Simulation summary

| Crystal | Symmetry | Case | Functional | Result | measured |
|---|---|---|---|---|---|
| Rb2Fe2O5 | #12 | - | r2SCAN+U | maximum local magnetic moment 2.98 μB; Js 0.00 T; energy gain of the FM state over the most stable alternative spin configuration -77 meV per magnetic atom | - |
| RbSrCaCl5 | Fmmm | - | r2SCAN+rVV10 | V/N 26.7 Å3/atom | - |
| platinum diantimonide (PtSb2) | #58 | - | r2SCAN | E_form -0.52 eV atom⁻¹ | PtSb2 (Pa-3): formation enthalpy = -161 kJ/mol (at 298 K, by direct synthesis calorimetry) |
| YRuSi | #62 | - | r2SCAN | V/N 17.9 Å3/atom | - |
| Ba2CeZrO6 | #12 | - | r2SCAN | V/N 16.0 Å3/atom | - |
| CoMnSe2 | P-3m1 | element: Co | PBEsol+U+V | mean Hubbard parameter U from linear-response calculations 6.46 eV; mean extended Hubbard parameter V for metal–ligand pairs (linear response) 0.32 eV; d-state share of the valence band edge calculated with PBEsol+U+V 9 % | - |
| LiMoO2 | #2 | - | HSEsol | E_form -2.05 eV atom⁻¹ | - |
| NaMn2F6 | #14 | - | r2SCAN | ρ 3.63 g/cc; energy relative to competing phases 11 meV/atom; cohesive energy per atom 4.35 eV atom⁻¹; total density of states (TDOS) at EF 0.14 per eV per atom | - |
| Li4SCl2 | #121 | - | r2SCANh | E_form -1.64 eV atom⁻¹ | - |
| MgHfF6 | #225 | - | PBE0 | E_form -3.90 eV atom⁻¹ | - |
| LaSbO3 | P21/c | - | r2SCAN+rVV10 | ρ 5.74 g/cc; energy relative to competing phases 52 meV/atom; cohesive energy per atom 5.76 eV atom⁻¹ | - |
| Rb2NaCrCl6 | #225 | - | r2SCAN+U | ρ 2.91 g/cc; energy relative to competing phases -6 meV/atom | - |
| Rb2NiO3 | Cmcm | - | r2SCAN+rVV10 | E_form -1.19 eV atom⁻¹ | - |
| rubidium hexafluorohafnate (Rb2HfF6) | #164 | - | r2SCAN | E_form -3.70 eV atom⁻¹ | - |
| KFe4Se4 | #38 | compare: mixture | LDA against the same mixture | LDA energy relative to the mixture of competing phases -13 meV/atom | - |
| BaCo4TcO7 | #216 | - | r2SCAN+U | maximum local magnetic moment 2.37 μB; Js 0.00 T; energy gain of the FM state over the most stable alternative spin configuration -120 meV per magnetic atom | - |
| CeIrSi | #62 | - | r2SCAN | V/N 18.9 Å3/atom | CeIrSi (P213): volume = 20.75 Å³/atom (diffraction) |
| RbCrH4 | P-62m | - | r2SCAN | V/N 13.5 Å3/atom | - |
| Cu2ZnB2S5 | #5 | - | HSE06 | E_form -0.47 eV atom⁻¹ | - |
| CaIrO3-type sodium magnesium fluoride | - | - | r2SCAN+rVV10 | ρ 3.22 g/cc; energy relative to competing phases 26 meV/atom; cohesive energy per atom 4.64 eV atom⁻¹ | NaMgF3 (neighborite, Pnma): density = 3.058 g/cm³ (X-ray density) |
| CuTeSeBr | P21/c | - | r2SCAN+rVV10 | ρ 5.41 g/cc; energy relative to competing phases 12 meV/atom; cohesive energy per atom 2.96 eV atom⁻¹ | - |
| KNaPdO2 | #44 | - | HSE06 | computed band gap Eg 3.26 eV | - |
| tungsten oxytrichloride (WOCl3) | #2 | - | r2SCAN+rVV10 | ρ 4.65 g/cc; cohesive energy per atom 4.52 eV atom⁻¹ | - |
| TlLaSe2 | #166 | - | r2SCAN+rVV10 | magnetic moment 0.00 μB/atom | - |
| Co3O2F4 | #12 | - | r2SCAN | magnetic moment 0.33 μB/atom | - |
| Be2AlVO6 | #2 | - | r2SCAN+U | ρ 3.78 g/cc; energy relative to competing phases 92 meV/atom | - |
| TiVSb | #129 | - | r2SCAN | magnetic moment 0.00 μB/atom | - |
| potassium chromite (KCrO2) | #194 | - | r2SCAN+rVV10 | maximum local magnetic moment 2.43 μB; Js 0.00 T; energy gain of the FM state over the most stable alternative spin configuration -15.1 meV per magnetic atom | - |
| Eu2Ga3Ge | #191 | - | r2SCAN | E_form -0.69 eV atom⁻¹ | - |
| RbPt4P | #12 | spin-restricted | r2SCAN | V/N 21.2 Å3/atom | - |
| L12 LaPb3 | Pm-3m | - | r2SCAN | ρ 10.42 g/cc; energy relative to competing phases -16 meV/atom; total density of states (TDOS) at EF 0.66 per eV per atom | - |
| SrPtCd | Pnma | - | r2SCAN | V/N 24.3 Å3/atom | volume = 24.41 Å³/atom (298 K, diffraction) |